DFT results

Task: estimate the PET-OMat-S (machine-learned potential) result for Ca3Ag3P2As (space group P-6) (-3% uniaxial strain along [1-100], other dimensions held).
Answer: E_strained − E_unstrained 6.970 meV/atom and σ_uniaxial (tensile > 0) -3.723 GPa

Task: estimate the r2SCAN meta-GGA result for Al5 Ga1 N6 (space group P-6m2).
Answer: average volume per atom 10 Å^3/atom

Task: estimate the DFT (PBE) result for In2PAs (space group Cm) (-2% uniaxial strain along [100]).
Answer: average volume per atom 28 Å^3/atom

Q: What does DFT-LDA give for Ge1 Sb8 Se14 Sn1 (space group P2/m)?
A: The E_form is -0.3 eV/atom.

Task: estimate the r2SCAN meta-GGA result for Sc2InGaS6 (space group P-3m1).
Answer: computed minimum vertical band gap 0.711 eV

Q: What does r2SCAN meta-GGA give for ZrHf7Si8 (space group Pmmm) (on the lattice of ZrTi7Si8)?
A: The density of states N(E) averaged over approximately EF ± 0.4 eV is 0.364 states/eV per atom.

Q: What does DFT-LDA give for B1 Fe1 N2 (space group P-6m2)?
A: The average volume per atom is 10 Å^3/atom.

Q: What does r2SCAN+rVV10 give for Fe2 Pt1 (space group R32) (remark: doubtful: it includes the strain energy of another functional's geometry)?
A: The E_form is -0.1 eV/atom.

Task: estimate the PBE+D3(BJ) result for ordered WSe₀.₅Te₁.₅ (space group P3m1).
Answer: a 3.443 Å, lattice constant c 13.50 Å, volumetric mass density 9.942 g/cc, average distance from each atom to its closest neighbor 2.665 Å, minimum first-shell distance around W 2.560 Å and first-shell W bond distance (max.) 2.724 Å

Q: What does DFT (PBEsol) give for aluminum hydride (space group Pnnm) (+2% uniaxial strain along [100], other dimensions held)?
A: The lowest zone-center optical phonon frequency (negative if imaginary) is 111.3 cm-1 and the mean high-frequency relative permittivity is 4.247.

Task: estimate the BLYP result for Ni1 Sn1 (space group Pnma) (-0.75% uniaxial strain along [001]).
Answer: density of states N(E) averaged over approximately EF ± 0.2 eV 0.281 states/eV per atom

In experiments on unstrained PdS2 (Pbca), the band gap is 0.8 eV (powder, upper end of quoted experimental range 0.7-0.8 eV).
Q: What does HSE06 hybrid DFT give for palladium disulfide (space group Pa-3) (on the lattice of PdSe2)?
A: The computed bandgap is 0.0 eV.

Task: estimate the MACE-MPA-0 (machine-learned potential) result for RuCoNiSi6 (space group P3m1).
Answer: E_form -0.4 eV/atom

Task: estimate the r2SCAN meta-GGA result for Al2 Lu1 O6 Sc1 (space group P-3m1).
Answer: E_form -3.6 eV/atom

Task: estimate the DFT-LDA result for B2 N6 Sc3 Y1 (space group Cm) (-1% biaxial strain in the (100) plane).
Answer: CBM effective mass 1.17 m₀

Task: estimate the HSE06@PBE result for CuPt-ordered Ga₀.₅Al₀.₅As (+3% uniaxial strain along [1-100]).
Answer: computed bandgap 1.0 eV

Task: estimate the DFT (PBEsol) result for Fe1 Mn1 O6 Ti2 (space group R3).
Answer: magnetic moment per atom 0.1 μB/atom

Q: What does HSE06 hybrid DFT give for scandium aluminate (space group C2/m) (+1.6% biaxial strain in the (001) plane)?
A: The computed minimum vertical band gap is 6.375 eV.

In experiments on LiNbO3 (R-3), the highest zone-centre phonon is 738 cm⁻¹ (powder, Raman scattering).
Task: estimate the revPBE result for cubic perovskite lithium niobate (remark: without LO-TO splitting).
Answer: highest Γ-point phonon frequency 519 cm-1

Experiment gives GeTe (R3m) a shear modulus of 20 GPa (resonant ultrasound spectroscopy at room temperature) and a Young's modulus of 58.5 GPa (rhombohedral, ceramic, 300 K, derived from ultrasonic sound velocities).
Q: What does optB88-vdW give for rhombohedral germanium telluride?
A: The Hill shear modulus is 23.13 GPa, the Young's modulus E in the Hill approximation is 56.69 GPa, the elastic tensor component C11 is 85.37 GPa, the elastic tensor component C12 is 19.64 GPa and the elastic tensor component C13 is 20.71 GPa.

When Cu (Fm-3m) at ambient pressure is measured, the volume is 11.83 Å³/atom (diffraction).
Task: estimate the BLYP result for fcc copper (at 1.5 GPa).
Answer: average volume per atom 12 Å^3/atom

Task: estimate the r2SCAN+D4 result for In6 S1 Se5 (space group Cm).
Answer: CBM effective mass 0.13 m₀

As measured, SrNiO2 (Cmcm) has a volume of 14.34 Å³/atom (diffraction).
Q: What does DFT (PBEsol) give for SrNiO2 (space group Cmcm) (spins alternating (100) planes)?
A: The average volume per atom is 14 Å^3/atom.

Q: What does DFT (PBE) give for a nanosheet of Nb1 S2 Se2 Sn1?
A: The work function φ is 5.5 eV.

Q: What does revPBE give for Al3 As1 P1 Sb1 (space group Imm2)?
A: The E_form is -0.4 eV/atom.

Q: What does DFT-LDA give for Co1 Cu1 Mn2 Sb2 (space group R3m) (remark: doubtful: it includes the strain energy of another functional's geometry)?
A: The E_form is 0.2 eV/atom.

Task: estimate the PET-OMAD-S (machine-learned potential) result for Au1 Sn3 (space group Fm-3m) (remark: without LO-TO splitting).
Answer: highest Γ-point phonon frequency 102 cm-1

Task: estimate the DFT (PBE) result for a nanosheet of S1 Te1 W1 (remark: doubtful).
Answer: electron affinity (EA) 3.1 eV

Q: What does CHGNet 0.3.0 (machine-learned potential) give for Co3 Ir2 (space group Immm) (-2.25% biaxial strain in the (001) plane)?
A: The average volume per atom is 12 Å^3/atom.

Q: What does WC give for Au1 I6 K2 Tl1 (space group P4/mmm)?
A: The density of states N(E) averaged over approximately EF ± 0.2 eV is 0.333 states/eV per atom.

Task: estimate the Tersoff (force field) result for ordered Si₀.₃₇₅Ge₀.₆₂₅ (space group P-43m) (-1% biaxial strain in the (001) plane).
Answer: lowest zone-center optical phonon frequency (negative if imaginary) 168.4 cm-1

Task: estimate the DFT (PBEsol) result for Fe3 Mn1 (space group Pmm2) (+1.6% biaxial strain in the (010) plane, other dimensions held).
Answer: density of states N(E) averaged over approximately EF ± 0.2 eV 1.136 states/eV per atom, mean carrier speed at the Fermi energy 2.974 10⁵ m/s, E_strained − E_unstrained 12.13 meV/atom and mean in-plane stress σ∥ (positive = tensile) 11.47 GPa